DFT results

hafnium titanium nitride Hf3TiN4 (Pmm2), -0.75% strain applied along the [001] axis
functional: DFT-r2SCAN
average volume per atom: 11.0 Å^3/atom

wurtzite AlAs (P63mc)
functional: MACE-MPA-0 (machine-learned potential)
average volume per atom: 23.5 Å^3/atom
measured: AlAs (F-43m): volume 22.67 Å³/atom (diffraction)

FeOF (Pmn21)
functional: DFT-PBEsol
average volume per atom: 10.7 Å^3/atom

HgSTeZn (R3m), +1.5% strain applied along the [11-20] axis
functional: PET-OMat-S (machine-learned potential)
average volume per atom: 28.2 Å^3/atom

GeSi3 (C2)
functional: DFT-PBE
average volume per atom: 22.5 Å^3/atom

HgBi2 intermetallic (P6/mmm)
functional: revTPSS
average volume per atom: 29.0 Å^3/atom

strontium hafnium lead oxide Sr2HfPbO6 (P4/mmm)
functional: MACE-MPA-0 (machine-learned potential)
average volume per atom: 14.9 Å^3/atom

CuAlAsCl (R3m), +2.4% biaxial strain in the (0001) plane
functional: PET-OMat-S (machine-learned potential)
average volume per atom: 23.2 Å^3/atom

FeB-type titanium monosilicide, -3.6% strain applied along the [010] axis
functional: DFT-r2SCAN
average volume per atom: 14.5 Å^3/atom

cesium iron nickel oxide Cs6FeNiO5 (Cm)
functional: PBE+U
average volume per atom: 26.7 Å^3/atom

copper gallium ditelluride (CuGaTe2) (C2/m)
functional: MACE-MPA-0 (machine-learned potential)
average volume per atom: 23.2 Å^3/atom

WCo3 (Pm-3m)
functional: SevenNet-0 (machine-learned potential)
average volume per atom: 11.7 Å^3/atom
measured: WCo3 (P63/mmc): volume 11.69 Å³/atom (diffraction)

gallium silicide GaSi3 (Fm-3m)
functional: DFT-r2SCAN
average volume per atom: 15.2 Å^3/atom

BrCsGeI2 (Pmmm), biaxial ε∥ = -1%, (001) plane
functional: PET-OMAD-S (machine-learned potential)
average volume per atom: 36.8 Å^3/atom

omega-phase titanium
functional: LAK
average volume per atom: 17.7 Å^3/atom
measured: Ti (P63/mmc): volume 17.66 Å³/atom (diffraction)

cubic sodium tetraselenoantimonate
functional: DFT-r2SCAN
average volume per atom: 26.3 Å^3/atom
measured: volume 26.38 Å³/atom (diffraction)